Computed values

HSEsol gives a two-dimensional structure of ZrS2 (isotropic in-plane strain of +0.75%) a theoretical bandgap energy of 2.10 eV.
r2SCAN+D3(BJ) predicts that LaCuOSe (P4/nmm) (-1% biaxial strain in the (110) plane) has a cell volume per atom of 17.6 Å3/atom. Measurements on unstrained LaCuOSe (P4/nmm) find a volume of 18.19 Å³/atom (diffraction).
r2SCAN predicts that PbMnAs2 (R3m) (at 4 GPa) has a magnetization M of 1.01 μB per atom.
PBE gives FePtNi (P3m1) an average DOS within approximately ±0.2 eV of the Fermi level of 0.896 states/eV per atom, a mean carrier speed at the Fermi energy of 3.930 10⁵ m/s, an electron spin polarization in an energy window around E_F of -58.97 % and a maximum spin magnetic moment on a single atom of 2.830 Bohr magnetons.